compound  space group  system  method  remark  result  experiment
intermetallic Hf2Co3Al  P63/mmc  -  SevenNet-l3i5 (machine-learned potential)  -  ΔH_f -0.52 eV per atom  -
Sn2S3  P21/m  -  HSE  doubtful: it includes the strain energy of another functional's geometry  ΔH_f -0.36 eV per atom  Sn2S3 (Pnma): formation enthalpy -63 kcal/mol (298 K)
HfZrTiNi4As3P  Pm  -  HSE  doubtful: the average over energy may be far from the value at the Fermi level itself, and can even change the other way  density of states within about 0.4 eV of the Fermi energy 0.196 states/eV per atom  -
Ag2HgSnS2Se2  C2  -  GGA-PBEsol  -  ΔH_f -0.23 eV per atom  -
La3In2Ga2  C2/m  (010) surface, 10.4 Å film  HISS  doubtful: it includes the strain energy of another functional's geometry  E_surf 0.99 J m⁻²  -
FeCo2Ni2  R3m  (11-20) surface, 7.4 Å film  r²SCAN  -  avg. NN distance r_NN 2.350 angstrom; geometric slab thickness excluding atomic radii 6.523 angstrom; minimum atomic pair distance r_min 2.302 angstrom  -
CaNiSi2 (calcium nickel silicide)  Cmcm  (001)-oriented surface, 7.8 Å thick film  LDA  -  work function 4.26 eV  -
SrPdBi2O6 (strontium palladium bismuth oxide)  R3  Ba substitutional on Sr, 1/4 substitution  r²SCAN  doubtful: the cells may differ in a second way, such as a distortion that only some of them made, so their differences needn't come from the stated change  computed largest energy gap near the Fermi level 1.292 eV; computed HOMO-LUMO gap 1.292 eV  -
GeBi2Te4  I-4m2  -  LDA  -  volume 31.9 A^3/atom  GeBi2Te4 (R-3m): volume 29.61 Å³/atom (diffraction)
WSnS4 (tungsten tin sulfide)  -  Cr substitutional on Sn in a sheet, 1/6 substitution  HSEsol  doubtful  density of states within about 0.4 eV of the Fermi energy 0.153 states/eV per atom  -
Nb3Al2  P4/mbm  (100) surface, 17.4 Å film  HSE  -  work function 4.17 eV  -
intermetallic CrRh  P4/mmm  -  MACE-MPA-0 (machine-learned potential)  -  lowest Γ-point phonon frequency excluding acoustic modes (imaginary reported as negative) 151.2 cm^-1  -
ordered SnS0.5Se1.5  P3m1  neutral Sn-on-S antisite defect (site 1 of 2), 36-atom supercell, referenced to the pure elements  PBEsol+D3  doubtful: it includes the strain energy of another functional's geometry  formation enthalpy 1.23 eV  -
Cs2RbFeF6 (cesium rubidium iron fluoride)  Fm-3m  -  EV93  -  maximum atom-resolved spin moment 4.194 Bohr magnetons  -
ScCuGe (scandium copper germanide)  P-62m  (10-10)-oriented surface, 22.3 Å thick film  r²SCAN  -  density of states within about 0.2 eV of the Fermi energy 0.218 states/eV per atom  -
Mg12Sc  I4/mmm  -  HSE  -  density of states within about 0.4 eV of the Fermi energy 0.391 states/eV per atom  -
TiCo3  R-3m  (0001) surface, 18.4 Å film  GGA-PBEsol  -  magnetic moment 0.69 μB per atom  -
intermetallic BaPd2InAl(100) surface  P4/nmm  9.1 Å thick film  LDA  -  density of states within about 0.2 eV of the Fermi energy 0.629 states/eV per atom  -
In4AlP4Sb  Imm2  (100) surface, 8.4 Å film  PET-OMat-S (machine-learned potential)  -  E_surf 0.52 J m⁻²  -
SrBi2HfS4O2  P1  -  MACE-MPA-0 (machine-learned potential)  -  ΔH_f -1.50 eV per atom  -
PtGeTe(010) surface  Pca21  18.9 Å thick film  r²SCAN  doubtful: the gap is so narrow that the bands may be crossed or inverted  computed minimum direct band gap 0.496 eV  -
CaAu2GeS4  I222  -  r²SCAN  -  hole effective mass m_h* harmonically averaged over directions 0.595 m₀  -
Li4Pt3Si (lithium platinum silicide)  R32  Al substitutional on Si, 1/4 substitution  r²SCAN  -  density of states within about 0.4 eV of the Fermi energy 0.241 states/eV per atom  -
Ta2NbGe2 (tantalum niobium germanide)  P4/mbm  -  r²SCAN  -  ΔH_f -0.36 eV per atom  -
Pd4Cu5  Immm  (001) surface, 10.6 Å film  r2SCAN+SOC  doubtful: it includes the strain energy of another functional's geometry  E_surf 1.75 J m⁻²  -
Cs2NaCrF6 (cesium sodium chromium fluoride)  Fm-3m  (110)-oriented surface, 9.2 Å thick film  PBEsol+DMFT  -  largest long-lived d-shell local moment in the paramagnetic state 2.928 Bohr magnetons; largest instantaneous d-shell magnetic moment 3.011 Bohr magnetons  -
intermetallic Ca2PdAl3  R-3m  neutral Al-on-Ca antisite defect, 24-atom supercell, referenced to the pure elements  GGA-PBEsol  -  formation enthalpy 1.25 eV  -
intermetallic Cu4Zn3Al2(10-10) surface  P-3m1  7.2 Å thick film  LDA  doubtful: the cells may differ in a second way, such as a distortion that only some of them made, so their differences needn't come from the stated change  density of states within about 0.2 eV of the Fermi energy 0.276 states/eV per atom  -
Hf2InN (hafnium indium nitride)  R3m  (11-20)-oriented surface, 6.4 Å thick film  r²SCAN  -  avg. NN distance r_NN 2.336 angstrom; geometric slab thickness excluding atomic radii 4.801 angstrom; minimum atomic pair distance r_min 2.049 angstrom  -
intermetallic NiFe  -  (110)-oriented film, slab thickness ca. 10 Å, Miller indices {110} referred to the underlying cubic lattice  HSE12s  -  work function 3.90 eV  -
SrZn2F6 (strontium zinc fluoride)  P-31m  neutral F vacancy defect, 27-atom supercell, referenced to the pure elements  r2SCAN+D4  -  formation enthalpy 5.92 eV  -
intermetallic WRh3(100) surface  I4/mmm  7.6 Å thick film  SOGGA  -  work function 4.95 eV  -